| Formula | Symmetry | System | lab value | Theory | Remark | Result |
|---|---|---|---|---|---|---|
| YbCo₂ | #227 | +1% biaxial strain in the (001) plane | unstrained YbCo2 (Fd-3m): volume = 15.04 Å³/atom (diffraction) | SevenNet-0 (machine-learned potential) | - | V/N 15.0 Å³ per atom |
| zinc-blende SiGe | F-43m | - | - | AFQMC | - | E_coh per atom 4.368 eV/atom |
| GeSbTe₃ | #11 | at 1 GPa | - | HSE06 | - | calculated electronic band gap 0.00 eV |
| PtSe₂ | #227 | - | PtSe2 (1T, P-3m1): band gap = 0.62 eV (film, bilayer, scanning tunneling spectroscopy) | mBJ | - | calculated electronic band gap 1.21 eV |
| Ca₄HfGe₃O₁₂ | #2 | - | - | HSE06 | - | calculated electronic band gap 4.87 eV |
| zinc blende CdTe | #216 | at 1 GPa | CdTe (F-43m) at ambient pressure: volume = 34.01 Å³/atom (diffraction) | r2SCAN | - | V/N 34.5 Å³ per atom |
| rutile IrO₂ | - | -2.4% biaxial strain in the (110) plane | unstrained IrO2 (P42/mnm): volume = 10.68 Å³/atom (diffraction) | PET-OMAD-S (machine-learned potential) | - | V/N 10.2 Å³ per atom |
| B₄PAsSb₂ | #160 | +0.5% uniaxial strain along [11-20] | - | PBEsol | without LO-TO splitting | maximum zone-center phonon frequency (no LO-TO splitting) 758 cm^-1 |